Computed values

Q: What does GGA-PBE give for SnPb2S3 (110) [I4/mmm] (film 6.0 angstroms in thickness)?
A: The calculated band gap is 1.4 eV.

Task: estimate the GGA-PBE result for ordered Al0.5Ga0.5Sb [P-4m2].
Answer: calculated band gap 0.3 eV

Q: What does HSE give for SnGe2Te3 (010) [Cm] (film 4.3 angstroms in thickness)?
A: The calculated band gap is 1.1 eV.

Q: What does LDA give for CrTaN2 [Cm] (remark: not the ground state)?
A: The calculated band gap is 0.0 eV.

Q: What does r2SCAN+rVV10 give for an atomically thin sheet of GeSb2Te4 [R3m] (1-layer slab)?
A: The calculated band gap is 0.6 eV.

Experiment gives In0.5Al0.5P (alloy, F-43m) a smallest direct gap of 2.69 eV (film, 5 K).
Q: What does GGA-PBE give for CuPt-ordered In0.5Al0.5P (11-20) [R3m] (film 6.0 angstroms in thickness)?
A: The calculated band gap is 0.6 eV.

Task: estimate the PW91 result for a (100) film of Pt2GeSi (about 7 Å thick ({110} on the underlying tetragonal axes)).
Answer: calculated band gap 0.0 eV

Q: What does r²SCAN give for LaNiSnH2 [P63/mmc]?
A: The calculated band gap is 0.0 eV.

In experiments on LiTaO3 (R3c), the band gap is 4.71 eV (UV absorption edge).
Task: estimate the HSE06@PBE result for LiTaO3 [R-3c].
Answer: calculated band gap 5.2 eV

Q: What does PBEsol+SOC give for a (100) slab of TaAl3 (ca. 8 Å thick, outermost aluminum exchanged for palladium)?
A: The calculated band gap is 0.0 eV.

Experiment gives bulk Cu3Sn (phase not stated) a band gap of 0 eV (a metal, no gap).
Task: estimate the rSCAN result for the (0001) surface of Cu3Sn [P63/mmc] (8.5 Å film).
Answer: calculated band gap 0.0 eV

Q: What does GGA-PBEsol give for a (010) slab of FeCoB2 (roughly 8 angstroms thick, using the ordered phase's crystallographic axes, outermost iron atoms replaced by nickel)?
A: The calculated band gap is 0.0 eV.

Q: What does HSEsol give for KO3Br (11-20) [R3m] (film 5.9 angstroms in thickness)?
A: The calculated band gap is 6.1 eV.

Q: What does r²SCAN give for an atomically thin sheet of Ta3Se4S2?
A: The calculated band gap is 0.0 eV.

As measured, Zr0.5Ti0.5O2 (alloy, Pbcn) has a band gap of 3.65 eV (diffuse reflectance at room temperature).
Q: What does HSE give for ordered Zr0.5Ti0.5O2 [I-4m2]?
A: The calculated band gap is 3.7 eV.

Task: estimate the LDA result for ordered Ga0.5Al0.5Sb0.75As0.25 [Pm].
Answer: calculated band gap 0.2 eV

Task: estimate the PBE+D3(BJ) result for an atomically thin sheet of WTeSe [C2/m] (2L).
Answer: calculated band gap 1.1 eV

Q: What does GGA-PBE give for the (100) surface of In2AlP2As [Imm2] (8.3 Å film)?
A: The calculated band gap is 1.5 eV.

Q: What does GGA-PBE give for Na2CuAgCo4O8 [P-1]?
A: The calculated band gap is 0.6 eV.

Q: What does r²SCAN give for Ru2Pt (010) [Immm] (film 5.7 angstroms in thickness)?
A: The calculated band gap is 0.0 eV.

Q: What does r²SCAN give for an atomically thin sheet of Ge2Sb2Se5 [P-3m1] (1-layer slab)?
A: The calculated band gap is 0.7 eV.

Task: estimate the PBE0@PBE result for Bi5SbTe9 [Cm].
Answer: calculated band gap 1.0 eV

Q: What does GGA-PBEsol give for a (0001) film of Al2O3 (about 13 Å thick, with In for the outermost Al)?
A: The calculated band gap is 2.0 eV.

When LaVO4 (P21/c) is measured, the optical gap is 3.4 eV (roughly, from a Tauc plot that assumes an indirect gap, at room temperature, by diffuse reflectance, on a polycrystal).
Q: What does HSE give for the (100) surface of tetragonal LaVO4 [I41/amd] (11.3 Å film)?
A: The calculated band gap is 4.3 eV.